DFT results

SiC (P63/mmc) by non-SCC DFTB (tight binding) => volume 11.5 Å³/atom [experimental value: SiC (R3m): volume 10.33 Å³/atom (diffraction)]
TiMo3N4 (P-3m1) by LAK => volume 10.2 Å³/atom
MgZnTi₂O₆ (No. 15) by r2SCAN => volume 12.3 Å³/atom
LaNbO₄ (No. 88), +0.75% (001) biaxial strain by PBE => volume 14.5 Å³/atom [experimental value: unstrained LaNbO4 (C2/c): volume 13.85 Å³/atom (diffraction)]
MoVC₂ (No. 51), +1.5% (010) biaxial strain by PET-MAD-S 1.6 (machine-learned potential) => volume 10.1 Å³/atom
zinc-blende InP (F-43m) by optB88-vdW => volume 26.4 Å³/atom [experimental value: volume 25.41 Å³/atom (diffraction)]
Cd₅S₄Se (No. 44) by Stillinger-Weber (force field) => volume 25.4 Å³/atom
ScGaSe2Te (R3m) by r2SCAN+D3(BJ) => volume 24.4 Å³/atom
cubic SrSnO₃ (No. 221) by PBEsol => volume 13.6 Å³/atom [experimental value: SrSnO3 (Pnma): volume 13.07 Å³/atom (diffraction)]
In₂AlGaO₆ (No. 146), at 12 GPa by PBEsol => volume 10.0 Å³/atom
CdMgSSe (No. 156) by PBE => volume 26.4 Å³/atom
Hf₂IrNi (No. 123) by PBE => volume 16.8 Å³/atom
3R-CuYO₂ by PET-OMAD-S+D3(BJ) (machine-learned potential) => volume 14.7 Å³/atom
GeCSi6 (R3) by GFN1-xTB (tight binding) => volume 17.7 Å³/atom
AlBNP (No. 156) by PBEsol => volume 11.4 Å³/atom
Mg2PtPd (Fm-3m), +1% uniaxial strain along [111] by EAM (force field) => volume 17.9 Å³/atom
LiYHf₂O₆ (No. 123) by MACE-MPA-0 (machine-learned potential) => volume 13.4 Å³/atom
AlIn5P6 (Cm) by SevenNet-l3i5 (machine-learned potential) => volume 25.5 Å³/atom
breithauptite (NiSb), -2% [0001] uniaxial strain by r2SCAN => volume 17.0 Å³/atom [experimental value: unstrained NiSb (P63/mmc): volume 17.22 Å³/atom (diffraction)]
ZrSi₂O₆ (No. 21) by PBE => volume 17.4 Å³/atom
ZrNbO₄ (No. 115), -0.75% (001) biaxial strain by PBEsol => volume 10.6 Å³/atom
CdSiAs₂ (No. 160), +1.2% (0001) biaxial strain by PET-MAD-S 1.6 (machine-learned potential) => volume 25.4 Å³/atom
NaCoF3 (Cmcm) by MACE-MPA-0 (machine-learned potential) => volume 12.4 Å³/atom [experimental value: NaCoF3 (Pnma): volume 11.83 Å³/atom (293 K, diffraction)]
SnGe₂C₂ (No. 160) by PET-OMAD-S (machine-learned potential) => volume 15.3 Å³/atom
Ba₂CaAs₂ (No. 36) by MACE-MPA-0 (machine-learned potential) => volume 36.7 Å³/atom
InAlP₂ (No. 115), -1.5% (001) biaxial strain by GFN1-xTB (tight binding) => volume 23.5 Å³/atom
La3Sn (Pm-3m) by PW91 => volume 32.1 Å³/atom [experimental value: volume 33.65 Å³/atom (diffraction)]
WGeSi (No. 8), +3% [010] uniaxial strain by r2SCAN => volume 14.6 Å³/atom
C₅Si₃ (No. 156), at 2 GPa by CHGNet 0.3.0 (machine-learned potential) => volume 8.9 Å³/atom
TiTaNb₂N₄ (No. 166) by PBEsol => volume 10.2 Å³/atom
TiYTa₂O₈ (No. 5) by PBEsol => volume 11.2 Å³/atom
Sr₂HfNbO₆ (No. 123), at 3 GPa by SevenNet-0 (machine-learned potential) => volume 13.7 Å³/atom